Computed values

formula & space group & theory & enthalpy of formation [eV per atom] & experiment \\
\hline
WB$_2$P$_4$ & P6$_3$mc & DFT (r2SCAN) & -0.42 & - \\
SrTiF$_6$ & R-3m & DFT (r2SCAN) & -3.93 & - \\
YRe$_2$ & P6$_3$/mmc & DFT (PBE) & -0.21 & formation enthalpy -32.45 kcal/mol (298 K) \\
cubic perovskite CsMgCl$_3$ & - & r2SCAN+rVV10 & -2.34 & - \\
NdPt3B & P4mm & DFT (r2SCAN) & -0.97 & - \\
YAl$_2$Ge$_2$ & P-3m1 & DFT (PBE) & -0.42 & - \\
GeSi10N12 & I-43m & DFT (r2SCAN) & -1.11 & - \\
alpha-HfNI & - & r2SCAN+D4 & -1.69 & - \\
Sc$_2$Pt$_2$Hg & P4mm & r2SCAN+rVV10 & -0.98 & - \\
GdOCl & R-3m & r2SCAN+rVV10 & -3.42 & GdOCl (P4/nmm): formation enthalpy -994.6 kJ/mol (powder, 298 K, oxide melt drop solution calorimetry) \\
SrBiTaO6 & P312 & DFT (PBE) & -2.14 & - \\
HfAu$_2$ & I4/mmm & r2SCAN+rVV10 & -0.61 & - \\
TlBi$_2$CuS$_4$ & R3m & DFT (r2SCAN) & -0.40 & - \\
Ir3Te8 & R-3 & DFT (r2SCAN) & -0.29 & - \\
ScHf$_{10}$N$_{12}$ & P3m1 & DFT (r2SCAN) & -1.84 & - \\
PtRhO2N & P21/c & DFT (r2SCAN) & -0.27 & - \\
Ba$_2$NbMo$_3$P$_4$ & P4$_2$/mcm & DFT (PBE) & -0.74 & - \\
TlLaO$_2$ & P-3m1 & DFT (r2SCAN) & -2.54 & - \\
CaBe2Ge2-type NdNi2As2 & - & DFT (r2SCAN) & -0.90 & - \\
LiRh$_6$As$_4$ & P-6m2 & DFT (r2SCAN) & -0.59 & - \\
CsInS$_2$ & C2/c & r2SCAN+rVV10 & -1.14 & - \\
Mg2GaTaO6 & R3 & r2SCAN+rVV10 & -2.87 & - \\
Cs2Li3F5 & P321 & DFT (r2SCAN) & -3.00 & - \\
TmScS$_3$ & R-3 & DFT (r2SCAN) & -2.27 & - \\